Computed values

formula  symmetry  system  theory  remark  result  measured
CaLaSe₂  I4₁/amd  phosphorus atom occupying a selenium lattice site (P(Se)), 1 in every 16 substituted  PET-OMat-S (machine-learned potential)  -  energy of substitution 0.57 eV  -
LiBa₂Sr₂B₃N₆  Fmmm  -  HSE12s  -  theoretical band gap 3.34 eV  -
Ti6CN2O3  P-1  neutral Ti vacancy (next to 1 C, 2 N and 3 O), 36-atom cell  DFT (r2SCAN)  -  density of electronic states g(E) within roughly 0.4 eV on either side of the Fermi level 0.374 states/eV per atom  -
orthorhombic Ga₂Se₃  -  -  r2SCAN+rVV10  -  theoretical largest gap near E_F 1.070 eV; theoretical energy separation between the highest filled and lowest empty states 1.070 eV  Ga2Se3 (β, Cc): band gap = 1.96 eV (300 K, indirect, electroabsorption)
Ti₂In₂N  R-3m  -  vdW-DF2  -  density of electronic states g(E) within roughly 0.2 eV on either side of the Fermi level 0.597 states/eV per atom  -
In₅P₂Sb₃ (010) surface  Immm  8.7 Å thick  r2SCAN+SOC  -  density of electronic states g(E) within roughly 0.2 eV on either side of the Fermi level 0.558 states/eV per atom  -
Pt₁₁In₅  P2/m  -  GAM  -  density of electronic states g(E) within roughly 0.4 eV on either side of the Fermi level 0.463 states/eV per atom  -
CuZnF₅  C2/c  chlorine atom occupying a fluorine lattice site (Cl(F)) (site 1 of 3), 1 in every 20 substituted  r2SCAN+D4  not the ground state  M_tot per cell 8 Bohr magnetons; largest atomic spin magnetic moment 1.235 Bohr magnetons  -
Ca₄PbTe₅ (100) surface  I4/mmm  9.0 Å thick  hybrid DFT (HSE06)  -  ionization energy 4.99 eV  -
Ni3PdAu3In2  Cm  -  MACE-MPA-0 (machine-learned potential)  -  E_form -0.11 eV per atom  -
Heusler TiCo₂Ga  -  -  DFT-PBEsol  -  a 5.753 Å  a = 5.85 Å
Cu₃Al₄  R3m  -  hybrid DFT (HSE06)  doubtful: it includes the strain energy of another functional's geometry  E_form -0.05 eV per atom  -
Pb₅CdSe₆  C2/m  -  MACE-MPA-0 (machine-learned potential)  -  E_form -0.55 eV per atom  -
Mg4In3  P63/m  (0001) surface, 10.6 Å film  DFT (r2SCAN)  -  average nearest-neighbour interatomic distance 3.050 Å; film thickness (nucleus to nucleus) 7.929 Å; shortest interatomic distance d_min 3.028 Å  -
CoNi₂Al₂  -  thin (001)-oriented layer, roughly 7 angstroms thick, using the ordered phase's crystallographic axes  BLYP  -  density of electronic states g(E) within roughly 0.2 eV on either side of the Fermi level 0.685 states/eV per atom  -
Ag₂HfS₂Te  C2/m  -  hybrid DFT (HSE06)  -  ρ_calc 6.279 g/cm3; average nearest-neighbour interatomic distance 2.510 Å; a 20.07 Å; b 3.972 Å; c-axis length 7.793 Å; angle between the a and c axes of the conventional cell 94.16 degrees  -
In6N2P3As  Cm  neutral P vacancy (site 1 of 2), 36-atom cell, from the pure elements  OFR2  doubtful: it includes the strain energy of another functional's geometry  defect formation enthalpy ΔH_f 1.79 eV  -
Ca2RuSi2  C2/m  (010) surface, 8.5 Å film  TASK  -  density of electronic states g(E) within roughly 0.2 eV on either side of the Fermi level 0.308 states/eV per atom  -
SnGe₃Si₃  Cm  phosphorus atom occupying a silicon lattice site (P(Si)) (site 5 of 6), 1 in every 18 substituted  hybrid DFT (HSE06)  -  theoretical energy separation between the highest filled and lowest empty states 0.000 eV  -
Sr₂Pt₂GaAl (110) surface  Ibam  11.4 Å thick  BEEF-vdW  -  vacuum work function 3.28 eV  -
15R-ZnS  R3m  (11-20) surface, 7.6 Å film  DFT (LDA)  doubtful: it includes the strain energy of another functional's geometry  surface energy 0.62 J/m²  -
ErPdAsP  P4/nmm  germanium atom occupying an arsenic lattice site (Ge(As)), doped with 25% germanium  DFT-PBEsol  -  a 3.887 Å; c-axis length 9.466 Å; mean dopant–neighbour distance over the 8 closest atoms 2.872 Å; atomic volume change ΔΩ/Ω_0 -0.090 %  -
FrRb2Ag3Sb2  R-3m  neutral Fr vacancy, 32-atom cell  DFT-PBEsol  -  largest atomic spin magnetic moment 0.050 Bohr magnetons  -
MnAl₅  P-62m  -  PET-OMat-S (machine-learned potential)  -  cell volume per atom 14.4 Å^3/atom  -
Heusler ZrCo₂Al (110) surface  -  4.2 Å thick  hybrid DFT (HSE06)  doubtful: it includes the strain energy of another functional's geometry  surface energy 2.03 J/m²  -
Au₂Ag₃In₂  C2/m  -  DFT (r2SCAN)  -  theoretical band gap 0.00 eV  -
AgCu5  Amm2  -  EAM (force field)  -  isotropic shear modulus μ (Hill approximation) 38.28 GPa; Young's modulus (Voigt–Reuss–Hill average) 104.9 GPa; ν_H 0.370; longitudinal sound speed in the polycrystalline material 4.499 km/s; speed of sound (shear waves, polycrystal) 2.045 km/s; θ_D from the mean sound velocity 292.9 K  -
Rh₈CoNi  P2/m  -  PBEsol+DMFT  -  largest long-lived d-shell local moment in the paramagnetic state 1.203 Bohr magnetons; maximum instantaneous local moment of a d shell 1.799 Bohr magnetons; quasiparticle mass enhancement 1.776  -
CdZn₂Se₂Te  P3m1  -  hybrid DFT (HSE06)  -  a 4.240 Å; c-axis length 10.40 Å; ρ_calc 5.423 g/cm3; average nearest-neighbour interatomic distance 2.519 Å; shortest interatomic distance d_min 2.463 Å  -
TlCuZrSe₃  Cmcm  neutral vacancy on the selenium sublattice (V(Se)) (4-fold site), simulation box of 36 atoms  hybrid DFT (HSE06)  -  theoretical largest gap near E_F 1.246 eV; theoretical energy separation between the highest filled and lowest empty states 1.246 eV  -
Ti₂Ga₃ (110) surface  P4/m  17.6 Å thick  DFT (LDA)  doubtful: it includes the strain energy of another functional's geometry  surface energy 2.29 J/m²  -
Mg₃Y₃PtPd₂  P31m  tin atom occupying a magnesium lattice site (Sn(Mg)), 1 in every 9 substituted  DFT-PBEsol  -  density of electronic states g(E) within roughly 0.4 eV on either side of the Fermi level 0.683 states/eV per atom  -